First-principles data

| crystal | symmetry | case | functional | calculated Eg (direct) [eV] | experiment |
|---|---|---|---|---|---|
| GaAlN2 | P4/mmm, No. 123 | - | r²SCAN+rVV10 | 2.845 | - |
| rock-salt SrSe | Fm-3m | - | DFT (PBE) | 2.729 | smallest direct gap = 4.47 eV (NaCl type, single crystal, 2 K, direct gap at X point) |
| Zn2STe | P-4m2 | +1.5% biaxial strain in the (001) plane | LAK | 1.600 | - |
| β-Li3N | - | - | WC | 2.224 | - |
| wurtzite CdSe | P6_3mc, No. 186 | - | DFT (PBEsol) | 0.531 | band gap = 1.74 eV (300 K) |
| MgZnO2 | R-3m, No. 166 | +1.6% strain along [1-100], no Poisson relaxation | DFT (PBEsol) | 2.795 | MgZnO2 (alloy, P63mc): band gap = 4.5 eV (film) |
| BN | Fmm2, No. 42 | +3% biaxial strain parallel to (010) | DFT (LDA) | 4.202 | BN (hexagonal (h-BN), P63/mmc): smallest direct gap = 6.45 eV (film, doped, 300 K, photocurrent excitation spectroscopy) |
| zinc-blende ZnS | - | -2% biaxial strain parallel to (001) | hybrid DFT (HSE06) | 3.507 | unstrained ZnS (zincblende, F-43m): band gap = 3.7 eV (300 K) |
| ZnSe | - | (001)-plane biaxial strain: +2.25%, cell clamped out of plane | mBJ | 2.638 | ZnSe (F-43m): band gap = 2.7 eV (p-type) |
| rock-salt CaTe | - | -2% biaxial strain parallel to (111) | hybrid DFT (HSE06) | 3.333 | - |
| K2Te | Fm-3m | - | HSE06@PBE | 2.896 | - |
| Cs2AgSbCl6 double perovskite | - | at 2 GPa | PW91 | 2.333 | - |
| InGaP2 | P3m1 | - | GW (G0W0 from PBE) | 1.393 | Ga0.5In0.5P (alloy, F-43m): band gap = 1.92 eV (298 K, totally disordered alloy, near 1:1 Ga:In) |
| hexagonal CdS | - | - | DFT (r2SCAN) | 1.650 | band gap = 2.5 eV (wurtzite, bulk) |
| K2S | Fm-3m, No. 225 | at 8 GPa | DFT (PBEsol) | 3.331 | - |
| alpha-CaF2 | - | -1.5% biaxial strain parallel to (001) | TPSS | 8.275 | unstrained CaF2 (Fm-3m): smallest direct gap = 12.1 eV (far-UV reflectance) |
| beta-cristobalite SiO2 | I-42d, No. 122 | +2% biaxial strain parallel to (001) | HSE06@PBE | 7.508 | unstrained SiO2 (P42/mnm): optical gap = 8.75 eV (single crystal, 290 K, optical absorption threshold) |
| InB3N4 | P-43m, No. 215 | +1.5% biaxial strain parallel to (001) | DFT (r2SCAN) | 3.575 | - |
| LaYO3 | P3m1 | at 3 GPa | PBE0 | 6.733 | - |
| ZnTe | - | +1% strain applied along the [111] axis | PW91 | 1.237 | unstrained ZnTe (F-43m): band gap = 2.26 eV |
| AlSb | - | +2.25% strain along [111], no Poisson relaxation | HSE06@PBE | 1.972 | unstrained AlSb (F-43m): smallest direct gap = 2.3 eV (300 K) |
| zinc-blende GaN | - | - | DFT (LDA) | 2.016 | band gap = 3.28 eV (zincblende, 0 K) |
| MgSiS3 | R-3, No. 148 | - | PBE0@PBE | 3.522 | - |
| Cu2O | Pn-3m | -1% biaxial strain in the (001) plane | SCAN | 0.782 | unstrained Cu2O (Pn-3m): band gap = 2.1 eV (direct) |